[HSE03] La4Ir4NiPd in C2/m: calculated Eg = 0.00 eV
[HISS] BaAuGaSn2 in I4mm, no. 107: calculated Eg = 0.00 eV
[hybrid DFT (HSE06)] InGaAl3Sb5 in Imm2, no. 44 (remark: without LO-TO splitting): maximum zone-center phonon frequency (no LO-TO splitting) = 337 cm^-1
[DFT (PBEsol)] Ta2V4C3 in P3m1, no. 156: compression modulus = 243 GPa
[GLLB-SC] GaAl2As3 in I-4m2, no. 119: calculated Eg = 2.20 eV
[PET-OMat-S (machine-learned potential)] L12 TiCo3, (110) in-plane biaxial strain of +2.4%, no out-of-plane cell relaxation: elastic strain energy = 15.99 meV/atom, average of the two in-plane principal stresses (tension taken as positive) = 8.697 GPa
[HSE06+D3(BJ)] Bi3SbSe6 in R3m, no. 160: ΔEf = -0.38 eV/atom
[optB88-vdW] Al4GeO8 in C2/m, no. 12: reciprocal of the direction-averaged inverse hole effective mass = 4.523 m_0
[DFT (r2SCAN)] SrPtP in P63/mmc, no. 194: ΔEf = -1.25 eV/atom
[PET-OMat-S (machine-learned potential)] TaPd2Al in P4/mmm, -1% biaxial strain in the (001) plane: elastic strain energy = 2.420 meV/atom, average of the two in-plane principal stresses (tension taken as positive) = -2.500 GPa
[PET-OMAD-S (machine-learned potential)] BaSr in Pm-3m, no. 221 (remark: without LO-TO splitting): maximum zone-center phonon frequency (no LO-TO splitting) = 90 cm^-1
[Tersoff (force field)] GeSi3 in R-3, no. 148, +1% (0001) biaxial strain: elastic strain energy = 1.742 meV/atom, average of the two in-plane principal stresses (tension taken as positive) = 1.475 GPa
[r²SCAN+D3(BJ)] SrZnO2 (strontium zinc oxide) in R-3m, no. 166, P = 12 GPa: mean atomic volume = 16.0 A^3/atom [measured: SrZnO2 (Pnma) at ambient pressure: volume 13.90 Å³/atom (diffraction)]
[DFT (PBEsol)] Hg6SSe4Te in P3m1, no. 156: compression modulus = 50 GPa
[DFT (r2SCAN)] GeSi9 in I-4 (remark: without LO-TO splitting): maximum zone-center phonon frequency (no LO-TO splitting) = 512 cm^-1
[GAM] double perovskite Ba2ScSbO6: mean atomic volume = 14.4 A^3/atom
[DFT (r2SCAN)] SrCaMnSeO6 in I-4, no. 82 (remark: not the ground state): maximum zone-centre vibrational frequency of the computational cell = 595.4 cm^-1, maximum local spin moment = 2.742 μB
[MACE-MPA-0 (machine-learned potential)] Ta2MoCB2 in Pm, no. 6: compression modulus = 235 GPa
[PET-MAD-S 1.6 (machine-learned potential)] FrBiBr6 in R-3, no. 148 (remark: without LO-TO splitting): maximum zone-center phonon frequency (no LO-TO splitting) = 153 cm^-1
[DFT-LDA] SrCaSi in F-43m: lowest zone-center optical phonon frequency (negative if imaginary) = 158.1 cm^-1
[SevenNet-0 (machine-learned potential)] LiFeBr4 in I-4 (remark: without LO-TO splitting): maximum zone-center phonon frequency (no LO-TO splitting) = 257 cm^-1
[SevenNet-0 (machine-learned potential)] FeMn4 in I4/m, no. 87 (remark: not the ground state): single-crystal elastic constant C44 = 144.3 GPa, Voigt-Reuss-Hill Poisson ratio ν_VRH = 0.366, longitudinal wave speed cL in a polycrystal = 6.415 km/s, vt (polycrystal) = 2.952 km/s, Debye temperature from elastic constants = 448.9 K
[hybrid DFT (HSE06)] TiPt2Ga in P63/mmc: single-crystal elastic constant C33 = 338.1 GPa, single-crystal elastic constant C44 = 33.91 GPa, Voigt-Reuss-Hill Poisson ratio ν_VRH = 0.366, longitudinal wave speed cL in a polycrystal = 4.621 km/s, vt (polycrystal) = 2.127 km/s, Debye temperature from elastic constants = 283.7 K
[DFT-LDA] NbAu2 in I4/mmm: calculated Eg = 0.00 eV